r²SCAN+rVV10 gives AuAsSe (Pca2_1, #29) a mean on site force constant (Au) of 164 N/m, a mean on site force constant (As) of 160 N/m and a mean on site force constant (Se) of 141 N/m.
r²SCAN predicts that YBiO3 (R3c) has a spontaneous polarisation of 113 μC/cm², a switching barrier upper bound of 145 meV/atom, a polar well depth upper bound of 145 meV/atom, an ideal switching field upper bound of 18.7 MV/cm and a non-polar reference's energy above the crystal of 145 meV/atom.
r²SCAN predicts that hexagonal gadolinium oxysulphide (P-3m1, #164) has a formation energy of -3.42 eV per atom. Experiment gives it a formation enthalpy of -1744 kJ/mol (powder, average of compiled experimental values).
r²SCAN gives NaEuGeO4 (Pnma) (at 600 K) a frequency below which heat is carried (50%) of 50 cm-1 and a frequency below which heat is carried (90%) of 134 cm-1.